Calculated properties

Compound; Symmetry; System; measured; Functional; Remark; Result
SiSn; I-4m2, tetragonal; -; -; LDA; -; "N(E) within ~0.2 eV of EF 0.398 states/eV per atom; Fermi velocity averaged over the Fermi surface 12.64 10⁵ m/s"
MgSiN2; R3m, rhombohedral; -; MgSiN2 (Pna21): smallest direct gap = 6.35 eV (film, optical transmittance); GGA-PBEsol; -; calculated smallest direct gap 1.473 eV
SnNi2Cu; Fm-3m, cubic; -; -; GGA-PBE; -; "N(E) within ~0.2 eV of EF 0.566 states/eV per atom; Fermi velocity averaged over the Fermi surface 6.025 10⁵ m/s; C11 147.1 GPa; C12 149.9 GPa; C44 86.53 GPa"
Fe2Ni; Fd-3m; -; -; WC; -; volume 11.2 A^3/atom
CoMn2Sm2Si5; Ibam, orthorhombic; -; -; GGA-PBE; -; formation energy per atom -0.58 eV per atom
RbSO2F; P21/m, monoclinic; biaxial ε∥ = -1%, (001) plane; -; mBJ; doubtful; directionally averaged hole effective mass (harmonic mean) 6.589 mₑ
MnY2P3; P63/mmc, hexagonal; -; -; GGA-PBE; -; largest local spin magnetic moment μ_spin 0.000 μ_B
HfZnO3; R3c, rhombohedral; -; -; GGA-PBEsol; -; formation energy per atom -2.71 eV per atom
V2S3Te; P3m1, trigonal; -; -; PBE+rVV10L; -; total magnetic moment per atom 0.26 Bohr magnetons per atom
HgMg5Te6; P3m1, trigonal; -; -; GGA-PBE; -; "density 4.316 g/cm^3; average nearest-neighbor distance ⟨dNN⟩ 2.825 Å; unit-cell parameter a 4.626 Å; unit-cell parameter c 22.58 Å; mean Mg-site bond distance (CN = 4) 2.822 Å"
In3PAsSb; Cm, monoclinic; biaxial ε∥ = -3.6%, (001) plane; -; r²SCAN; -; "total energy per atom referenced to zero strain 23.01 meV atom⁻¹; ⟨σ∥⟩ (tension positive) -3.561 GPa"
fluorite-type Al2Pt; Fm-3m, cubic; biaxial ε∥ = +2%, (001) plane; -; RPBE; without LO-TO splitting; highest Γ-point phonon frequency 299 cm^-1
Al4C2Ge; R3m, rhombohedral; -; -; LAK; -; N(E) within ~0.2 eV of EF 0.232 states/eV per atom
TaAsCl; R3m; at 1 GPa; -; optB88-vdW; -; calculated band gap Eg 0.00 eV
RbK2V3O8; P-3m1; -; -; PBE+U; -; formation energy per atom -2.44 eV per atom
Al4As3PO16; I-4; -; -; LDA; -; me* 0.64 mₑ
Ge2SiN4; P21/m; +2.4% biaxial strain in the (001) plane; -; LDA; -; "unit-cell parameter a 8.022 Å; b-axis length 3.077 Å; unit-cell parameter c 7.800 Å; density 4.597 g/cm^3; average nearest-neighbor distance ⟨dNN⟩ 1.781 Å; distance from germanium to the closest atom in its first coordination shell 1.830 Å"
Ga5CoTi; P4/mmm, tetragonal; +2% axial strain in the [001] direction; -; PET-OMAD-S (machine-learned potential); -; "total energy per atom referenced to zero strain 1.809 meV atom⁻¹; applied uniaxial stress (σ > 0 for tension) 1.930 GPa"
CuAu-ordered AlGaN2; -; under 12 GPa pressure; -; HSE06@PBE; -; calculated smallest direct gap 4.667 eV
Nb3Ta2N5; C2/m, monoclinic; under 8 GPa pressure; -; r²SCAN; -; volume 10.5 A^3/atom
CoSi; Pnma, orthorhombic; -; -; MACE-MPA-0 (machine-learned potential); -; total energy with respect to the Pmmn structure -100.7 meV atom⁻¹
Nb4C3N; Pm-3m, cubic; -; -; r²SCAN; -; incompressibility 315 GPa
Ga2ScB3N6; Cm, monoclinic; -; -; PET-MAD-S 1.6 (machine-learned potential); -; formation energy per atom -0.74 eV per atom
B19 IrW; -; +2.25% shear deformation between [001] and [010]; -; LDA (VWN); -; "N(E) within ~0.2 eV of EF 0.626 states/eV per atom; Fermi velocity averaged over the Fermi surface 5.745 10⁵ m/s"
GeNbCSn; P3m1, trigonal; -; -; MACE-MPA-0 (machine-learned potential); -; formation energy per atom 0.56 eV per atom
TiSi2O6; C222; -; -; r2SCAN+SOC; -; calculated smallest direct gap 4.757 eV
MoW3VC4N; Cm, monoclinic; +0.75% axial strain in the [100] direction; -; r²SCAN; -; "unit-cell parameter a 12.36 Å; b-axis length 2.886 Å; unit-cell parameter c 5.725 Å; density 12.42 g/cm^3; average nearest-neighbor distance ⟨dNN⟩ 2.163 Å; distance from molybdenum to the closest atom in its first coordination shell 2.169 Å"
Al8CuRuMo2; Pmm2, orthorhombic; -; -; r²SCAN; -; volume 17.7 A^3/atom
BaZrSe3; Pnma; -; -; r²SCAN; -; "unit-cell parameter a 9.162 Å; b-axis length 4.055 Å; unit-cell parameter c 15.03 Å; density 5.537 g/cm^3; average nearest-neighbor distance ⟨dNN⟩ 2.787 Å"
SrWO3; Pm-3m; -; -; r²SCAN; -; "density 8.348 g/cm^3; average nearest-neighbor distance ⟨dNN⟩ 2.161 Å; unit-cell parameter a 3.991 Å; mean Sr-site bond distance (CN = 12) 2.822 Å"
wurtzite GaN; P63mc; -; highest zone-centre phonon = 692 cm⁻¹ (300 K, inelastic x-ray scattering); PET-OMat-S+D3(BJ) (machine-learned potential); without LO-TO splitting; highest Γ-point phonon frequency 684 cm^-1
Ta2HfC2Si; P3m1, trigonal; +3% shear deformation between [0001] and [1-100]; -; LDA; -; N(E) within ~0.2 eV of EF 0.418 states/eV per atom